When a neutral Ge vacancy in Zn3GeO4 [#160] (32-atom simulation cell) is calculated with rev-vdW-DF2, the mean outward NN displacement Δr around the defect is 0.213 Å and the maximum host-atom displacement is 0.508 Å.
We ran DFT-PBEsol on RbK3Hg2O4 [Amm2] and found that its hole eff. mass (directional harmonic avg.) is 2.393 m0 and its excess enthalpy over a mechanical mixture of I4/mmm K2HgO2 and I4/mmm Rb2HgO2 is 6.009 meV atom⁻¹.
We ran DFT-r2SCAN on CuAu-ordered In0.5Ga0.5Sb (remark: doubtful: it includes the strain energy of another functional's geometry) and found that its excess enthalpy over a mechanical mixture of F-43m InSb and F-43m GaSb is 18.45 meV atom⁻¹.
When TiGeO4 (0 1 0) [#65] (d_slab = 12.9 Å) is calculated with DFT-PBEsol, the surface energy σ is 0.92 J/m².
When W2InCuO8 [#15] is calculated with DFT-r2SCAN, the hole eff. mass (directional harmonic avg.) is 1.968 m0.
We ran DFT-PBE on the (11-20) surface of CdZnSe2 [P3m1] (4.2 Å film) and found that its average nearest-neighbor distance ⟨d_NN⟩ is 2.457 Å, its slab thickness between the outermost nuclei is 2.718 Å and its minimum interatomic distance is 2.404 Å.
We ran DFT-PBE on In substituting for Mn in MnZrO3 [R3c] (1 in 8) and found that its net spin magnetic moment per cell is 4.001 μ_B and its maximum spin magnetic moment on a single atom is 4.364 μ_B.
When 4H-Ge (0001) (6.6 Å film with H-terminated surfaces) is calculated with DFT-r2SCAN (remark: doubtful: it includes the strain energy of another functional's geometry), the surface energy γ relative to the bulk crystal and gas-phase H2 is 0.275 J/m².
When a neutral B interstitial in Ba3BAsO3 [P63/mmc] (32-atom cell) is calculated with DFT-PBE, the theoretical E_LUMO − E_HOMO is 0.000 eV.
When ordered RbCd4As0.5P2.5 [#10] is calculated with SevenNet-l3i5 (machine-learned potential), the shear sound speed (polycrystalline) is 1.758 km/s and the Θ_D (elastic) is 195.2 K.
When a neutral Nb-on-Si antisite (site 1 of 3) in NbSi3C4 [R3m] (32-atom cell, from the pure elements) is calculated with rev-vdW-DF2 (remark: doubtful: it includes the strain energy of another functional's geometry), the defect formation enthalpy ΔH_f is 1.75 eV.
We ran DFT-PBEsol on Al substituting for Ge in a sheet of GeTiO3 (1 in 6) and found that its substitution energy is -2.14 eV.
When ordered In0.5Al0.5As0.5Sb0.5 [#156] is calculated with r2SCAN+rVV10, the theoretical E_LUMO − E_HOMO is 0.000 eV.
When AlInO3 [#155] is calculated with DFT (LDA), the average volume per atom is 10.3 A^3/atom.
When tetragonal SrSnO3 [I4/mcm] is calculated with HSE06@PBE, the theoretical bandgap is 3.39 eV. Experiment gives SrSnO3 (Pnma) a band gap of 4.0 eV (approximate value).
We ran DFT-PBEsol on a neutral Y vacancy in B2 CuY (32-atom supercell, Y-rich conditions) and found that its defect formation enthalpy ΔH_f is 2.37 eV.
When Sn2TiSiO8 [#156] is calculated with DFT-r2SCAN, the ΔE_f is -2.20 eV atom⁻¹.
When B2PN [#115] is calculated with DFT-r2SCAN, the ΔE_f is -0.36 eV atom⁻¹.
When a 2D slab of ordered InTe0.5Se0.5 is calculated with DFT-PBE (remark: doubtful: it includes the strain energy of another functional's geometry), the ΔE_f is -0.42 eV atom⁻¹.
We ran DFT (LDA) on a B-on-C substitution in NbTaCN [#160] (1 of 7 replaced) and found that its cell parameter a is 3.118 Å, its unit-cell parameter c is 15.31 Å, its mean dopant-site bond length (CN = 6) is 2.179 Å and its change in average atomic volume is 0.492 %.
We ran DFT (LDA) on Ti2CN (1 1 0) [#123] (d_slab = 6.4 Å) and found that its DOS near E_F (about ±0.2 eV) is 0.316 states/eV per atom.
We ran revPBE on CuPt-ordered InP0.5As0.5 and found that its theoretical minimum direct band gap is 0.153 eV.
We ran DFT-PBEsol on ordered In0.5Ga0.5N (0 1 0) [#26] (d_slab = 5.8 Å) and found that its ionisation energy is 5.26 eV.
We ran DFT-PBE on NiAs-type CrTe (10-10) (d_slab = 7.0 Å) (remark: doubtful: it includes the strain energy of another functional's geometry) and found that its surface energy σ is 0.37 J/m².
When La2Si2O7 [#11] is calculated with DFT-r2SCAN, the cell parameter a is 5.125 Å, the b is 8.666 Å, the unit-cell parameter c is 7.614 Å and the lattice parameter β (conventional cell) is 105.5 deg.
We ran TASK on ordered ZnSi0.5Ge0.5P2 [#82] and found that its hole eff. mass (directional harmonic avg.) is 0.322 m0.
When NaCl-type LaAs is calculated with RPBE, the average volume per atom is 30.7 A^3/atom. Experiment gives it a volume of 29.09 Å³/atom (diffraction).
When S substituting for Sb in CuAu-ordered Ga2SbAs [P-4m2] (1 in 8) is calculated with DFT-PBE, the cell parameter a is 4.215 Å, the unit-cell parameter c is 5.979 Å, the mean dopant-site bond length (CN = 4) is 2.531 Å and the change in average atomic volume is -1.050 %.
We ran rev-vdW-DF2 on a 2D slab of TaHfTe4 [#10] (2 layers thick) and found that its DOS near E_F (about ±0.2 eV) is 0.522 states/eV per atom.
When ordered PbS0.2Se0.8 (1 1 0) [#139] (d_slab = 9.1 Å) is calculated with PW91 (remark: doubtful: it includes the strain energy of another functional's geometry), the surface energy σ is 0.22 J/m².
When TaAlO4 [#12] is calculated with PET-OMAD-S+D3(BJ) (machine-learned potential), the average volume per atom is 11.7 A^3/atom. Experimentally, TaAlO4 (C2/m) has a volume of 11.73 Å³/atom (diffraction).
When ScLi [#123] is calculated with PET-OMAD-S (machine-learned potential), the ΔE_f is 0.26 eV atom⁻¹.